Computed values

Crystal	Symmetry	Case	Method	Result	observed
V5TcSi2	P-4m2	-	r²SCAN	reflectance at 450 nm 59 %; reflectance at 550 nm 60 %; reflectance at 633 nm 59 %; reflectance at 650 nm 59 %	-
Tl3V2F7	I4/mmm	-	r2SCAN+U	unsigned on-site spin magnetic moment (V, w/ SOC) 2.25 μ_B	-
AsMnRh	P4/nmm	-	r²SCAN	ΔHf -0.35 eV atom⁻¹	-
LuPd2Si2	I4/mmm	-	r²SCAN	first-neighbor distance r(Si–Si) 2.29 Å; minimum palladium–silicon bond distance d_min 2.44 Å; minimum lutetium–silicon bond distance d_min 3.10 Å	-
BiKSn	P63mc	-	r2SCAN+rVV10	6s-projected electron count per Bi site in the occupied bands 1.7; centre of gravity of the occupied Bi 6s states with respect to the top of the valence band -11.05 eV; 6p-projected electron count per Bi site in the occupied bands 3.5; centre of gravity of the occupied Bi 6p states with respect to the top of the valence band -2.49 eV	-
Cu2GaO4Sc	P-3m1	-	r²SCAN	electron mass m* in the basal (ab) plane 0.49 mₑ; electron effective mass me* along the c direction 0.59 mₑ	-
PtTe4V	P2/m	-	r2SCAN+rVV10	minimum platinum–tellurium bond distance d_min 2.68 Å; minimum vanadium–tellurium bond distance d_min 2.73 Å	-
Ca8Pd2Au	Cm	-	r²SCAN	minimum calcium–palladium bond distance d_min 2.91 Å; minimum calcium–gold bond distance d_min 3.07 Å	-
AuMg4Pd5	P4/mmm	-	r²SCAN	minimum magnesium–palladium bond distance d_min 2.68 Å; minimum palladium–gold bond distance d_min 2.79 Å	-
Mo3O12Y2	Pba2	-	HSE	calculated band gap 5.03 eV	Mo3O12Y2 (phase not stated): optical gap 4.1 eV (undoped, sol-gel sample, absorbs water, optical absorption)
Ba3Pd4Bi2	C2/m	-	r2SCAN+rVV10	elastic modulus c44 25.0 GPa; elastic modulus c55 22.1 GPa; elastic modulus c66 16.8 GPa; elastic modulus c15 -11.3 GPa; elastic modulus c25 6.6 GPa; elastic modulus c35 12.7 GPa	-
I6KLi2Y	R3	-	r2SCAN+rVV10	E_above_hull 34 meV atom⁻¹; cohesive energy (E_coh) 3.23 eV atom⁻¹; ρ 4.08 g/cc; formation energy E_f calculated with spin–orbit coupling (SOC) -1.488 eV atom⁻¹	-
AsCaGa	Pnma	-	r²SCAN	ε2^inter(3 eV) 17; ε2^inter(5 eV) 9.1	-
CCo2Pr2Si	Immm	-	r²SCAN	incompressibility 104 GPa	-
CoV2O6	C2/c	-	HSE	calculated band gap 3.19 eV	-
Cs2CeY2S6	C2/m	-	r2SCAN + SOC	VB spin splitting 0.00 meV; spin-splitting parameter α of the valence band 0.00 eV Å; conduction-band spin splitting 0.00 meV; conduction-band spin-splitting coefficient α 0.00 eV Å	-
pyrite FeS2	Pa-3	-	HSE	calculated minimum direct band gap 2.23 eV; calculated band gap with SOC 2.23 eV	-
Eu2IrLiO6	P21/c	-	r²SCAN	μ_Eu 6.14 μ_B; μ_Ir -0.98 μ_B	-
HoIr2	Fd-3m	-	r²SCAN	unscreened plasma frequency 2.49 eV; square root of the mean-square Fermi velocity 2.82 ×10⁵ m/s; product of electrical resistivity ρ and carrier mean free path λ 25.8 ×10⁻¹⁶ Ω m²	-
As2O8PuTl	C2/m	-	r2SCAN+U	unsigned on-site spin magnetic moment (Pu, w/ SOC) 2.62 μ_B; total spin mag. moment incl. SO coupling 2.85 μB per formula unit	-
GdO3Sc	P63/mmc	-	r2SCAN shifted to the HSE06 gap	long-wavelength limit of the optical refractive index n∞ 1.96; electronic dielectric constant 3.83; RI at 589 nm 1.99; long-wavelength birefringence 0.002; optical anisotropy Δn (589 nm) 0.000; V-number 42	GdO3Sc (Pnma): refractive index 2.17 (film, ellipsometry at 400 nm)
Tl2UO2Cl4	C2/m	-	r2SCAN + SOC	r²SCAN bandgap including SOC 1.89 eV	-
CsO7P2Yb	P21/c	-	r²SCAN	bulk/shear modulus ratio 1.59; longitudinal sound velocity vL 4.29 km s⁻¹; transverse sound velocity 2.51 km s⁻¹; average sound velocity 2.78 km s⁻¹; Debye temperature θD 326 K; theoretical minimum κL 0.80 W m-1 K-1	-
Cs2SnO12H6	P-3	-	r2SCAN+rVV10	average Cs Bader charge 0.92 e; average Sn Bader charge 2.51 e; average O Bader charge -0.68 e; average H Bader charge 0.63 e	-
Ca2Au4SnGe3	P-4m2	119Sn Mössbauer spectrum	r²SCAN	isomeric shift of Sn referred to CaSnO3 or SnO2 2.09 mm/s; nuclear quadrupole splitting of Sn 0.78 mm/s; electric field gradient Vzz at Sn -9.44 ×10²¹ V/m²; EFG asymmetry parameter η at the Sn site 0.00	-
BrCeSe	P21/c	-	r2SCAN+rVV10	magnetic polarization J 0.12 T	-
Tl2CaGeBr6	R3	-	r2SCAN+rVV10 shifted to the HSE06 gap	E_onset (direct absorption, α = 1/μm) 4.07 eV; calculated absorption edge offset above Eg 0.14 eV; E_onset (direct absorption, α = 10/μm) 4.21 eV; α_dir(589 nm) 0.00 per μm; theoretical maximum power conversion efficiency of a 0.5 μm thick solar cell from direct absorption 0.0 %	-
(NH4)2C8O4F4	C2/m	-	r2SCAN+rVV10	ΔHf -0.78 eV atom⁻¹	-
Ga5In	P4/mmm	-	r²SCAN	cell volume per atom 19.3 Å³/atom	-
C4H6ClN3O4	P21/c	-	HSE	calculated band gap 4.11 eV	-
BrMoSe	F-43m	-	r²SCAN	electron density-of-states effective mass 1.8 mₑ; conduction-band effective DOS at room temperature 5.9e+19 cm⁻³; energy separation to the next conduction band 0.68 eV; mh* 11 mₑ; valence-band density-of-states effective mass 26 mₑ; VB effective density of states at room temperature 3.4e+21 cm⁻³	-
MoTaW	I4mm	-	r²SCAN	Fermi-level DOS including spin-orbit effects 0.36 per eV per atom	-